Calculated properties

Crystal; Space group; Theory; Volume [Å³/atom]; experiment
Sr3Li2AuSn3; R32; PET-OMAD-S (machine-learned potential); 26; -
LaYSbO2; I4mm; MACE-MPA-0 (machine-learned potential); 21; -
BaCuGa2; Cmcm; r2SCAN; 23; -
Sc3RhGa2; P4/mmm; r2SCAN; 18; -
BaCu2O2; I41/amd; AM05; 16; volume = 16.48 Å³/atom (diffraction)
CrMo3B4; Cm; PBEsol; 10; -
MgZrN2; I4_1/amd; LDA; 11; -
Zr2Ni2Li; P4/mbm; optPBE-vdW; 17; -
CoSb2-type RhP2; -; rSCAN; 15; -
Y3IrCu2Al3; P-62m; r2SCAN; 19; -
LiAuBr2; R-3m; PBEsol; 26; -
Ag2CrO2; P-3m1; r2SCAN; 13; -